CdZn3O4 in R3m, +1.5% biaxial strain in the (0001) plane, other dimensions held; r²SCAN; computed minimum direct band gap 0.516 eV; vs measured: CdZn3O4 (alloy, P63mc): band gap 2.46 eV (film, near-band-edge luminescence)
InGaY2N4 in P-42m; SevenNet-l3i5+D3(BJ) (machine-learned potential); atomic volume 15.7 A^3/atom
HfGeSi2O8 in Pm, +3% biaxial strain in the (010) plane, other dimensions held; PET-OMAD-S (machine-learned potential); E_strain 26.08 meV per atom; mean biaxial stress (tension positive) 13.58 GPa
Cd2OS in P3m1, +3.6% biaxial strain in the (0001) plane; rev-vdW-DF2; computed energy gap 0.00 eV
rutile CuF2 in P4_2/mnm, +2.4% biaxial strain in the (001) plane, other dimensions held; GGA-PBEsol; ⟨dNN⟩ 2.009 Å; minimum first-shell coordination distance d_min of F 2.009 Å; first-shell F bond distance (max.) 2.091 Å
PbHgSeTe in R3m; LDA (remark: without LO-TO splitting); highest-frequency Γ mode without LO–TO splitting 136 cm^-1
PbAl2SnO6 in Fm-3m, on the lattice of PbTi2SnO6; GGA-PBEsol; density of states within about 0.2 eV of the Fermi energy 0.733 states/eV per atom
L12 Ag3Au; GGA-PBE; a-axis lattice constant 4.144 Å; calculated density 12.15 g/cm3; ⟨dNN⟩ 2.930 Å
Au2Ni2Pd2InGe in P3m1; GGA-PBEsol; a-axis lattice constant 2.900 Å; c lattice constant 33.51 Å; calculated density 12.40 g/cm3; ⟨dNN⟩ 2.582 Å; minimum first-shell coordination distance d_min of Pd 2.585 Å; first-shell Pd bond distance (max.) 2.900 Å
NbP in I41md; GGA-PBEsol; a-axis lattice constant 3.319 Å; c lattice constant 11.29 Å; calculated density 6.617 g/cm3; ⟨dNN⟩ 2.518 Å; minimum first-shell coordination distance d_min of Nb 2.518 Å; first-shell Nb bond distance (max.) 2.524 Å; vs measured: a = 3.34, c = 11.408 Å (β), density 6.48 g/cm³ (β)
In8Te3Se3S2 in P3m1; PET-OMat-S+D3(BJ) (machine-learned potential) (remark: without LO-TO splitting); highest-frequency Γ mode without LO–TO splitting 238 cm^-1
AlBNP in P-6m2, -1% biaxial strain in the (0001) plane; PBE+D3(BJ); atomic volume 13.8 A^3/atom
WS2, sheet, +6% uniaxial strain along a shortest lattice vector, other dimensions held; GGA-PBE; ⟨dNN⟩ 2.444 Å; vertical height h between the lowest and highest atoms 3.402 Å; minimum first-shell coordination distance d_min of W 2.421 Å; first-shell W bond distance (max.) 2.824 Å
MnCo in P-6m2; MEAM (force field); lowest q = 0 optical phonon frequency ν_opt (minus sign if imaginary) 141.2 cm^-1
Pb2ZrTiO6 in P4mm, -1.2% biaxial strain in the (001) plane; GGA-PBEsol; lowest q = 0 optical phonon frequency ν_opt (minus sign if imaginary) 39.63 cm^-1
HfNb3O8 in Cm; GGA-PBEsol; ΔEf -2.81 eV/atom
Er4SmNi2Bi in I4/mcm; GGA-PBE; atomic volume 24.7 A^3/atom
C54-TiSi2, +1% biaxial strain in the (001) plane; MACE-MPA-0 (machine-learned potential); atomic volume 14.2 A^3/atom; vs measured: unstrained TiSi2 (Fddd): volume 14.14 Å³/atom (diffraction)
ordered CdSe0.2Te0.8 in R3m, +0.8% biaxial strain in the (0001) plane; GGA-PBEsol; a-axis lattice constant 4.574 Å; c lattice constant 55.11 Å; calculated density 5.745 g/cm3; ⟨dNN⟩ 2.766 Å; minimum first-shell coordination distance d_min of Te 2.805 Å; first-shell Te bond distance (max.) 2.819 Å
ThPd2Si2 in I4/mmm, +2.4% biaxial strain in the (001) plane, other dimensions held; SevenNet-l3i5 (machine-learned potential); lowest q = 0 optical phonon frequency ν_opt (minus sign if imaginary) 66.19 cm^-1
Cd2MgZnTe4 in Ama2; HSE06@PBE; computed energy gap 1.71 eV
Mo3P in I-42m; GGA-PBEsol; atomic volume 14.2 A^3/atom; vs measured: volume 14.46 Å³/atom (173 K, diffraction)
In2GaP3 in P3m1, on the lattice of In2GaAs3; PET-OMAD-S (machine-learned potential); Voigt–Reuss–Hill shear modulus 31.36 GPa; Young's modulus E in the Hill approximation 74.27 GPa; elastic stiffness c11 84.74 GPa; elastic stiffness c12 18.92 GPa; elastic stiffness c13 12.78 GPa; elastic stiffness c33 94.16 GPa
HfSiO4 in P2_1/m, on the lattice of HfTiO4; r²SCAN; CBM effective mass 0.75 m₀